Crystal  Space group  System  Functional  Remark  Result  observed
BaMn2As2 (barium manganese arsenide)  No. 139  -  HSE06  -  calculated energy band gap 1.05 eV  band gap 0.86 eV (single crystal, infrared transmission)
rhodium ruthenium oxide (Rh2RuO6)  No. 136  double counting: fixed, bands: pbesol, kelvin: 600  PBEsol+DMFT at 600 K with a fixed double counting  -  magnetic-ion character at the poorer band edge in DMFT, set to 0 if gapless or if a wide band determines the gap 0.00 %  -
Ti3S4F  P1  -  r²SCAN+rVV10  -  mean atomic volume 17.2 Å^3/atom  -
Ni18O19H2  No. 166  -  r²SCAN+U+rVV10  -  mean atomic volume 8.8 Å^3/atom  -
FeS2 (iron disulfide)  No. 122  -  r²SCAN+rVV10  -  bulk elastic modulus 24 GPa  FeS2 (pyrite, Pa-3): bulk modulus 139.5 GPa (298 K)
CrSnSeO4  P1  -  r²SCAN+U+rVV10  the magnetic order is undecided  net magnetization 0.32 μB per atom  -
magnesium manganese telluride (MgMnTe2)  No. 156  -  r²SCAN+rVV10  -  mean atomic volume 31.8 Å^3/atom  -
intermetallic Ni2Pd3  No. 139  -  r²SCAN  -  density 10.86 g/cm3; energy above the convex hull of competing phases 27 meV per atom; cohesive energy Ec 4.31 eV/atom; DOS at EF 1.05 per eV per atom  -
ordered BiTe0.5Se2.5  No. 11  -  r²SCAN+rVV10  -  formation energy from the elements -0.22 eV/atom  -
magnesium zinc beryllium oxide (MgZnBeO3)  No. 9  -  r²SCAN  -  mean atomic volume 9.7 Å^3/atom  -
gallium titanium nitride (GaTi3N2)  No. 194  (10-13)-oriented surface  r²SCAN  -  surface energy 2.03 J m-2  -
intermetallic Fe3Co4  No. 12  -  r²SCAN  -  G 115 GPa; elastic modulus (E) 290 GPa  -
In6Cs8Si7O26  No. 1  -  r²SCANh  -  formation energy from the elements -2.35 eV/atom  -
indium niobium oxide (InNbO3)  No. 12  -  r²SCAN  -  net magnetization 0.00 μB per atom  -
zinc indium nitride (Zn2InN)  No. 11  -  r²SCAN  -  density 6.59 g/cm3; energy above the convex hull of competing phases 77 meV per atom; cohesive energy Ec 2.51 eV/atom; DOS at EF 0.16 per eV per atom  -
LuB3O6  No. 72  -  HSE06  -  calculated energy band gap 6.93 eV  -
B2S3 (boron sulfide)  No. 199  (100)-oriented surface  r²SCAN  -  surface energy 0.24 J m-2  -
AgZn3ScSe5  P3m1  -  r²SCAN+rVV10  -  formation energy from the elements -0.99 eV/atom  -
nickel manganese oxide (NiMnO3)  No. 12  -  r²SCAN  -  density 5.68 g/cm3; energy above the convex hull of competing phases 120 meV per atom; cohesive energy Ec 4.91 eV/atom; DOS at EF 0.02 per eV per atom  -
intermetallic Mn2PdPt(201) surface  No. 65  -  r²SCAN  -  work function Φ 4.30 eV  -
NbSn2SiS6  No. 5  -  r²SCAN+rVV10  -  formation energy from the elements -0.78 eV/atom  -
Ti4MoNi3  P4/mmm  -  r²SCAN  -  formation energy from the elements -0.29 eV/atom  -
intermetallic Mn3Be  No. 139  -  r²SCAN  -  net magnetization 0.69 μB per atom  -
lanthanum copper oxide (LaCuO3)  No. 167  start: r²SCAN  spin-polarised G₀W₀@r²SCAN (with PBEsol+U's spin-orbit coupling added)  -  fundamental gap from one-shot GW on top of r2SCAN with SOC included 1.15 eV; CBM exchange splitting Δex (G₀W₀/r²SCAN + SOC) 0.00 eV; r2SCAN+G0W0+SOC separation between the conduction band edge and the lowest unoccupied d state 0.00 eV  -
Bi2ZnO4  Cc  -  HSE06  -  calculated energy band gap 2.10 eV  -
MnF3  I41/a  -  r²SCAN+U  -  density 2.65 g/cm3; energy above the convex hull of competing phases 20 meV per atom  MnF3 (triclinic, distorted rhombohedral, P-1): density 3.66 g/cm³ (powder, X-ray diffraction)
Fe2TiO5 (ferric titanate)  No. 12  -  r²SCAN+U  -  density 3.90 g/cm3; energy above the convex hull of competing phases 83 meV per atom  Fe2TiO5 (pseudobrookite, Cmcm): density 4.39 g/cm³
yttrium scandium nitride (YSc4N5)  No. 129  -  r²SCAN  -  density 4.65 g/cm3; energy above the convex hull of competing phases 46 meV per atom; cohesive energy Ec 6.51 eV/atom  -
thallium tin sulfide (Tl2SnS3)  No. 62  -  r²SCAN  -  electronic part of the relative permittivity at the r²SCAN level 8.29  -
NiHfS3  P21/m  -  r²SCAN+rVV10  -  mean atomic volume 18.4 Å^3/atom  -
GeBAsO6  No. 9  -  r²SCAN  -  density 4.15 g/cm3; energy above the convex hull of competing phases 66 meV per atom; cohesive energy Ec 5.09 eV/atom  -
nickel palladium oxide (NiPd2O3)  No. 40  -  r²SCAN+U  -  mean atomic volume 12.0 Å^3/atom  -